First-principles data

SrYCuS3 (Cmcm) / r2SCAN (remark: without LO-TO splitting) / highest phonon wavenumber at q = 0 (without LO–TO splitting): 303 cm-1
cubic In4AsP3 (No. 215) / r2SCAN+rVV10 (remark: without LO-TO splitting) / highest phonon wavenumber at q = 0 (without LO–TO splitting): 320 cm-1
La2NiCoO6 (R-3) / r2SCAN+U (remark: without LO-TO splitting) / highest phonon wavenumber at q = 0 (without LO–TO splitting): 584 cm-1
orthorhombic Cs2KCoF6 (No. 71) / r2SCAN+U (remark: without LO-TO splitting) / highest phonon wavenumber at q = 0 (without LO–TO splitting): 513 cm-1
quadruple perovskite YCu3Fe4O12 (No. 204) / r2SCAN+U (remark: without LO-TO splitting) / highest phonon wavenumber at q = 0 (without LO–TO splitting): 609 cm-1
orthorhombic CaMg3O4 (No. 65) / r2SCAN (remark: without LO-TO splitting) / highest phonon wavenumber at q = 0 (without LO–TO splitting): 592 cm-1
GaGeTe3 (Cmc21) / r2SCAN+rVV10 (remark: has imaginary modes; without LO-TO splitting) / highest phonon wavenumber at q = 0 (without LO–TO splitting): 230 cm-1
orthorhombic Cu2O3 (No. 65) / r2SCAN (remark: without LO-TO splitting) / highest phonon wavenumber at q = 0 (without LO–TO splitting): 702 cm-1
tetragonal Sr2IrO4 (No. 139) / r2SCAN (remark: has imaginary modes; without LO-TO splitting) / highest phonon wavenumber at q = 0 (without LO–TO splitting): 682 cm-1; vs lab value: Sr2IrO4 (layered perovskite (Ruddlesden-Popper n=1), I41/acd): highest zone-centre phonon = 693 cm⁻¹ (single crystal, 50 K, Raman scattering)
monoclinic BiMnS2Br (No. 12) / r2SCAN (remark: without LO-TO splitting) / highest phonon wavenumber at q = 0 (without LO–TO splitting): 304 cm-1
cubic CuFeF6 (No. 225) / r2SCAN+U (remark: has imaginary modes; without LO-TO splitting) / highest phonon wavenumber at q = 0 (without LO–TO splitting): 608 cm-1
trigonal PbBi4Te7 (No. 164) / r2SCAN+rVV10 (remark: without LO-TO splitting) / highest phonon wavenumber at q = 0 (without LO–TO splitting): 145 cm-1
cubic CuCr5S8 (No. 216) / r2SCAN (remark: has imaginary modes; without LO-TO splitting) / highest phonon wavenumber at q = 0 (without LO–TO splitting): 377 cm-1
CaLaAgF6 (P3) / r2SCAN (remark: without LO-TO splitting) / highest phonon wavenumber at q = 0 (without LO–TO splitting): 396 cm-1
monoclinic Sn2TeSe6 (No. 12) / r2SCAN+rVV10 (remark: without LO-TO splitting) / highest phonon wavenumber at q = 0 (without LO–TO splitting): 246 cm-1
orthorhombic BaCuScTe2Se (No. 63) / r2SCAN+rVV10 (remark: without LO-TO splitting) / highest phonon wavenumber at q = 0 (without LO–TO splitting): 232 cm-1